{"compound": "cubic PbF₂", "method": "LDA", "volume [A^3/atom]": 16, "measured": "volume 17.46 Å³/atom (diffraction)"}
{"compound": "Al₃P₂Sb", "space_group": "I-4m2", "system": "-0.8% biaxial strain in the (001) plane", "method": "PET-OMat-S+D3(BJ) (machine-learned potential)", "energy difference ΔE with respect to the unstrained lattice [meV per atom]": 0.887, "mean biaxial stress (tension positive) [GPa]": -0.794}
{"compound": "body-centered cubic Na", "method": "PET-OMAD-S (machine-learned potential)", "G_VRH [GPa]": 2.15, "VRH Young's modulus [GPa]": 5.93, "elastic constant C11 [GPa]": 8.31, "elastic constant C12 [GPa]": 7.85, "elastic constant C44 [GPa]": 6.13, "frequency of the highest optical mode at Γ in the computed cell [cm⁻¹]": 127.1, "measured": "shear modulus 2.53 GPa (bcc, 298 K), Young's modulus 6.8 GPa (bcc, 298 K), C11 7.3 GPa (cubic, single crystal, 298 K, adiabatic), C12 6.1 GPa (bcc, single crystal, 298 K), C44 4.19 GPa (single crystal, 299 K, low reliability)"}
{"compound": "TiNbC₂ (titanium niobium carbide)", "space_group": "P4/mmm", "method": "PET-OMAD-S (machine-learned potential)", "G_VRH [GPa]": 159.4, "VRH Young's modulus [GPa]": 396.1, "elastic constant C11 [GPa]": 464.5, "elastic constant C12 [GPa]": 194.2, "elastic constant C13 [GPa]": 106.2, "elastic constant C33 [GPa]": 564.3}
{"compound": "hexagonal Li₃Sb", "space_group": "P6₃/mmc", "method": "r2SCAN", "calculated energy band gap [eV]": 0.8, "measured": "band gap 1.0 eV (hexagonal, n-type photocathode)"}
{"compound": "GaN (gallium nitride)", "system": "+1.5% biaxial strain in the (0001) plane, other dimensions held", "method": "PET-OMAD-S (machine-learned potential)", "energy difference ΔE with respect to the unstrained lattice [meV per atom]": 7.008, "mean biaxial stress (tension positive) [GPa]": 6.306}
{"compound": "B₂AsSb", "space_group": "R3m", "system": "+3% uniaxial strain along [0001]", "method": "LDA", "me* [m0]": 0.30}
{"compound": "intermetallic AuIn₂", "space_group": "Fm-3m", "system": "-1% uniaxial strain along [110]", "method": "PBEsol", "density of states within about 0.2 eV of the Fermi energy [states/eV per atom]": 0.347, "average electron speed at the Fermi level [10⁵ m/s]": 11.34, "direction-averaged ωp [eV]": 7.394, "⟨ρλ⟩ (orientational average) [10⁻¹⁶ Ω m²]": 11.08, "energy difference ΔE with respect to the unstrained lattice [meV per atom]": 0.414, "uniaxial tensile stress (negative in compression) [GPa]": -0.621}